Q: What does AM05 give for NaVPO5 [C2/c] (↑↓↑↓ spin stacking of (001) planes)?
A: The net spin moment is 0.00 μ_B/atom.

Q: What does DFT (LDA) give for AlB2N3 [C2/m] (remark: doubtful: it includes the strain energy of another functional's geometry)?
A: The formation energy from the elements is -1.21 eV atom⁻¹.

Q: What does WC give for Sn3SiO8 [Cmmm]?
A: The calculated band-gap energy is 0.75 eV.

Task: estimate the rev-vdW-DF2 result for Sn2Si3C4Ge [P3m1] (-2.25% biaxial strain in the (0001) plane) (remark: doubtful).
Answer: ΔE vs. the undeformed cell 17.22 meV atom⁻¹

Q: What does DFT-r2SCAN give for Ruddlesden–Popper KLaTiO4 ((001)-plane biaxial strain: -1.6%)?
A: The effective mass of electrons is 0.88 m_0.

Task: estimate the rSCAN result for BC8 Sn.
Answer: mean density of states in a window of roughly ±0.2 eV centred on EF 0.248 states/eV per atom

Task: estimate the SevenNet-l3i5 (machine-learned potential) result for AuCu2Ti [F-43m].
Answer: formation energy from the elements -0.21 eV atom⁻¹

In the lab, CoNi3 (alloy, Fm-3m) shows an ordered moment of 1.9 μB (for Co, neutron diffuse scattering).
Q: What does DFT-PBEsol give for CoNi3 [R-3m]?
A: The mean density of states in a window of roughly ±0.2 eV centred on EF is 1.234 states/eV per atom, the avg. Fermi velocity vF is 2.913 10⁵ m/s, the spin polarization P close to the Fermi level is -73.55 % and the highest spin moment of any atom is 1.637 Bohr magnetons.

Task: estimate the HSE06@PBE result for a free-standing 2D crystal of MoSeTe (under an in-plane biaxial strain of +2.4%).
Answer: calculated band-gap energy 1.44 eV

Task: estimate the DFT-r2SCAN result for La2ScAlO6 [P4/mmm] (at 8 GPa).
Answer: lattice parameter a 3.897 angstrom, c lattice constant 7.665 angstrom, ρ_calc 6.358 g/cm³, average nearest-neighbour interatomic distance 2.050 angstrom, shortest Sc nearest-neighbour distance 1.949 angstrom and distance from Sc to its farthest first-shell neighbor 2.039 angstrom

Task: estimate the DFT-r2SCAN result for InAlBN3 [P3m1].
Answer: static relative permittivity 27.5

Task: estimate the DFT-PBEsol result for Ta3Hf5Si8 [Pmm2] (on the lattice of Ta3Ti5Si8).
Answer: calculated band-gap energy 0.00 eV

Experimentally, unstrained ZrMo2 (Laves, Fd-3m) has a band gap of 0 eV (a metal, no gap).
Task: estimate the DFT (LDA) result for C15 ZrMo2 [Fd-3m] (under uniaxial strain of +0.8% in the [110] direction).
Answer: calculated band-gap energy 0.00 eV

Q: What does DFT-PBE give for InAlSb2 [R3m] (under uniaxial strain of -3% in the [0001] direction) (remark: without LO-TO splitting)?
A: The maximum zone-center phonon frequency (no LO-TO splitting) is 308 1/cm.

Task: estimate the PET-OMat-S (machine-learned potential) result for Li2VNbO6 [R3].
Answer: bulk modulus B 98 GPa

Task: estimate the MACE-MPA-0 (machine-learned potential) result for Pt2AlCu9 [P4/mmm].
Answer: lowest zone-center optical phonon frequency (negative if imaginary) 69.92 1/cm